Simulation summary

the Pd7Te (111) surface [No. 225] was studied in RPBE, where its energy of hydrogen adsorption with the revised Perdew–Burke–Ernzerhof (RPBE) functional equals -0.42 eV. Within r2SCAN+rVV10, Al19O24 [No. 148] is found to have a V/N of 9.1 Å³/atom. the PbB2O4 (111) surface [No. 14] was studied in r²SCAN, where its surface energy γ equals 0.45 J m⁻². the Cu10Ag12Li12Se3I32 (0001) surface [No. 143] was studied in r2SCAN+rVV10 (remark: perhaps lowered by a distortion), where its surface energy γ equals 0.26 J m⁻². Within r2SCAN+rVV10, In4Se3 [R-3m] is found to have a formation energy per atom of -0.49 eV/atom. Within r2SCANh, In14BiAgLa16O48 [No. 2] is found to have a D_calc of 7.23 g/cm^3. La on Ca's site in CaLu2O4 [Pnma] was studied in the study of a defect in HSE06 (in r2SCAN's lattice), where its HSE06 defect acceptor level above the VBM equals 5.18 eV, its HSE06-calculated depth ΔE of the deepest defect level from the closer of Ec and Ev equals 0.40 eV and its HSE06 depth of the La donor level below the CBM equals 0.40 eV. Within r²SCAN, the ordered W0.5Mo0.5 (131) surface [No. 65] is found to have a work function φ of 4.21 eV. In experiments on BiAgO3 (R-3), the volume is 14.81 Å³/atom (diffraction). BiAgO3 [No. 34] was studied in r²SCAN, where its V/N equals 15.3 Å³/atom. Within r2SCAN+rVV10, the neutral Se vacancy (V_{Se}) in MoTaCsSe2S2 [No. 25] (Se-rich) is found to have an energy of formation of 3.45 eV. Cu2ZnSiTe4 [I-4] was studied in HSE, where its formation energy per atom equals -0.32 eV/atom. Pd3Ni3Ti2 [No. 194] was studied in r²SCAN, where its magnetic moment equals 0.00 μB/atom. InNi6Te2 [No. 107] was studied in r²SCAN, where its ⟨γ⟩_Wulff equals 0.67 J m⁻², its percentage of total facet area from the dominant form in the equilibrium morphology equals 60 %, its Wulff shape flatness equals 3.3, its elongation of the Wulff shape equals 1, its sphericity (Wulff construction) equals 0.74 and its E_form (5 nm NP) equals -0.010 eV/atom. Si2As2H7 [P-1] was studied in r²SCAN, where its V/N equals 16.2 Å³/atom. NiNaSi2O6 [No. 15] was studied in r²SCAN, where its modulus of rigidity equals 54 GPa and its Young modulus equals 141 GPa. Sr3SiC2O4 [No. 62] was studied in r²SCAN, where its formation energy per atom equals -2.23 eV/atom.